Calculated properties

Measurements on AgGaTe2 (I-42d) find a longitudinal speed of sound of 2.99 km/s and a Debye temperature of 212 K (chalcopyrite). According to PBEsol, silver gallium telluride (AgGaTe2) [No. 122] has a single-crystal elastic constant C33 of 62.23 GPa, a single-crystal elastic constant C44 of 24.33 GPa, a VRH Poisson's ratio of 0.336, a longitudinal sound velocity v_l (polycrystalline) of 3.490 km/s, a v_t (polycrystal) of 1.735 km/s and an elastic-constant Debye temperature T_D of 186.9 K.

At the PBEsol level, CaRh2Si2 [No. 139] shows a single-crystal elastic constant C33 of 208.2 GPa, a single-crystal elastic constant C44 of 76.59 GPa, a VRH Poisson's ratio of 0.246, a longitudinal sound velocity v_l (polycrystalline) of 6.310 km/s, a v_t (polycrystal) of 3.664 km/s and an elastic-constant Debye temperature T_D of 476.9 K.